formula & space group & case & functional & remark & calculated energy band gap [eV] & experiment \\
\hline
GeSi$_{6}$C & Pm & +2% equibiaxial strain in (010) & GFN1-xTB (tight binding) & - & 0.00 & - \\
rock-salt tin monosulfide & - & - & DFT-LDA & doubtful: so small a gap may close between the k-points & 0.02 & SnS (Pnma): band gap 1.01 eV (powder, diffuse reflectance spectroscopy) \\
monoclinic aluminum niobate & C2/m & under uniaxial strain of +1% in the [100] direction, other dimensions fixed & HSE06@PBE & - & 5.64 & - \\
Pb2HfNbO6 & No. 225 & - & DFT-LDA & - & 0.00 & - \\